Calculated properties

- Sn2SSe [Pmn21]: rev-vdW-DF2 volume per atom 25.9 Å³ per atom
- cubic strontium titanium trioxide [Pm3̄m, #221], -1% biaxial strain in the (001) plane: r2SCAN volume per atom 11.8 Å³ per atom [experimental value: unstrained SrTiO3 (Pm-3m): volume = 11.91 Å³/atom (diffraction)]
- ordered Ba₀.₅Sr₀.₅HfO₃ [Amm2, #38]: PBEsol volume per atom 14.0 Å³ per atom
- metallic silver [Fm3̄m, #225]: PET-OMat-S (machine-learned potential) volume per atom 17.9 Å³ per atom [experimental value: volume = 17.05 Å³/atom (293 K, diffraction)]
- SrHg [Pm-3m]: MACE-MPA-0 (machine-learned potential) volume per atom 32.8 Å³ per atom [experimental value: volume = 30.93 Å³/atom (diffraction)]
- LaInGe [P6̄m2, #187]: PET-OMat-S (machine-learned potential) volume per atom 26.7 Å³ per atom
- magnesium monosulfide [P6₃mc, #186]: MACE-MPA-0+D3(BJ) (machine-learned potential) volume per atom 22.4 Å³ per atom [experimental value: MgS (Fm-3m): volume = 17.61 Å³/atom (diffraction)]
- hexagonal La2O3 [P-3m1], -2% biaxial strain in the (0001) plane: PBEsol volume per atom 15.7 Å³ per atom [experimental value: unstrained La2O3 (Ia-3): volume = 18.62 Å³/atom (diffraction)]
- AlB₂N₃ [Cm, #8], at 3 GPa: LDA volume per atom 8.5 Å³ per atom
- Mg2Zn2Se3Te [P3m1]: PBE volume per atom 26.9 Å³ per atom
- V6Rh7Ga16 [Fm-3m]: PBE volume per atom 15.4 Å³ per atom
- TaW₃Se₈ [Imm2, #44]: r²SCAN+rVV10 volume per atom 21.0 Å³ per atom
- Li₄TaBiNb₂O₁₂ [R3, #146], -3% uniaxial strain along [0001]: SevenNet-l3i5 (machine-learned potential) volume per atom 11.1 Å³ per atom
- InSbSeTe₂ [Imm2, #44]: PBE volume per atom 29.9 Å³ per atom
- MnNBr [P-6m2], at 4 GPa: rVV10 (remark: not the ground state) volume per atom 17.3 Å³ per atom
- 3R graphite (carbon), started as R-3m (form 1): optB88-vdW volume per atom 8.8 Å³ per atom [experimental value: volume = 8.74 Å³/atom (diffraction)]
- SnSi₂ [I4/mmm, #139]: LDA volume per atom 18.6 Å³ per atom
- Rb₃BrI₂ [P3̄m1, #164]: MACE-MPA-0 (machine-learned potential) volume per atom 48.5 Å³ per atom
- Au3In [Pm-3m]: PBE volume per atom 19.0 Å³ per atom [experimental value: Au3In (Pmmn): volume = 17.98 Å³/atom (diffraction)]
- IrCo₂PtSi₄ [Pm, #6]: MACE-MPA-0 (machine-learned potential) volume per atom 13.3 Å³ per atom
- cesium trichlorocobaltate(II) [P6₃/mmc, #194], at 1 GPa: PBE volume per atom 26.5 Å³ per atom [experimental value: CsCoCl3 (P63/mmc) at ambient pressure: volume = 27.09 Å³/atom (diffraction)]
- ordered Zr₀.₅Hf₀.₅N [Pmmn, #59]: PBE volume per atom 11.9 Å³ per atom
- CdZn₆Se₃Te₄ [R3m, #160], +3% biaxial strain in the (0001) plane: r2SCAN volume per atom 28.0 Å³ per atom
- Co2PdNiGe4 [Pm], +1.5% biaxial strain in the (001) plane: PET-MAD-S 1.6 (machine-learned potential) volume per atom 13.9 Å³ per atom
- PtPdSi₂ [Pmc2₁, #26]: PET-OMat-S (machine-learned potential) volume per atom 15.2 Å³ per atom
- double perovskite Cs₂CuBiCl₆, at 2 GPa: SevenNet-l3i5 (machine-learned potential) volume per atom 28.1 Å³ per atom
- ordered In₀.₅Ga₀.₅P [Cm, #8], at 1.5 GPa: GFN1-xTB (tight binding) volume per atom 23.6 Å³ per atom
- In2GaAlS5O [Cm], -1.2% uniaxial strain along [010]: r2SCAN volume per atom 19.2 Å³ per atom
- ordered Cd₀.₅Zn₀.₅Te [R3m, #160]: Stillinger-Weber (force field) volume per atom 31.0 Å³ per atom
- RbNbO3 [Pm-3m]: PBEsol volume per atom 13.1 Å³ per atom [experimental value: RbNbO3 (P-1): volume = 17.27 Å³/atom (diffraction)]
- B₂NAs [R3m, #160]: WC volume per atom 9.7 Å³ per atom
- chalcopyrite copper indium selenide, -3% uniaxial strain along [001]: PBE volume per atom 25.3 Å³ per atom [experimental value: unstrained CuInSe2 (I-42d): volume = 24.24 Å³/atom (diffraction)]